Calculated properties

| crystal | space group | system | expt. | method | volume [Å³ per atom] |
|---|---|---|---|---|---|
| Cu6TaNbTe8 | #111 | +0.8% equibiaxial strain in (110) | - | DFT-PBEsol | 25 |
| TaNb2N3 | #12 | at p = 10 GPa | - | DFT-r2SCAN | 10 |
| Sb | Im-3m | - | Sb (R-3m): volume 30.20 Å³/atom (diffraction) | DFT-r2SCAN | 27 |
| MoIrSiGe | #25 | at p = 3 GPa | - | PET-OMAD-S (machine-learned potential) | 14 |